Simulation summary

| formula | space group | system | theory | mean atomic volume [Å^3/atom] | experiment |
|---|---|---|---|---|---|
| TaNbVN3 | No. 156 | biaxially strained by +3.6% in the (0001) plane | SevenNet-0 (machine-learned potential) | 11.1 | - |
| Ge2InSbTe5 | No. 164 | ordering with P-3m1 symmetry, 0% of pairs unlike | LDA | 28.4 | - |
| Bi3SbSe3Te3 | No. 8 | biaxially strained by +1% in the (001) plane | LDA | 30.1 | - |
| Ca2TiSnO6 | P4/mmm | - | PBE | 12.5 | - |
| AuPb2Sn2 | Ccc2 | +1% biaxial strain in the (001) plane | rev-vdW-DF2 | 29.4 | - |
| Hg4SSe3 | P3m1 | - | PET-MAD-S 1.6 (machine-learned potential) | 28.9 | - |
| In2SeS | No. 187 | biaxially strained by -2% in the (0001) plane | rev-vdW-DF2 | 27.6 | - |
| MgGaAlSe4 | No. 82 | pressure: 2 GPa | AM05 | 24.2 | - |
| MoRu | R-3m | - | PBE | 14.8 | - |
| t-hafnia | - | - | PET-MAD-S 1.6+D3(BJ) (machine-learned potential) | 11.0 | HfO2 (P21/c): volume 11.53 Å³/atom (diffraction) |
| Mo3ReS8 | Imm2 | -1% biaxial strain in the (001) plane | LDA | 16.4 | - |
| Ti4GeC3 | P-43m | - | GFN1-xTB (tight binding) | 15.0 | - |
| ZnC2Se2 | No. 7 | pressure: 8 GPa | LDA+U | 13.1 | - |
| Sc2O2S | P63/mmc | +0.5% uniaxial strain along [1-100] | PBEsol | 13.3 | unstrained Sc2O2S (P63/mmc): volume 13.43 Å³/atom (diffraction) |
| chalcopyrite copper gallium disulfide | - | - | PBE | 19.2 | volume 18.72 Å³/atom (diffraction) |
| Pb2GaSbO6 | No. 123 | - | MACE-MPA-0 (machine-learned potential) | 13.2 | - |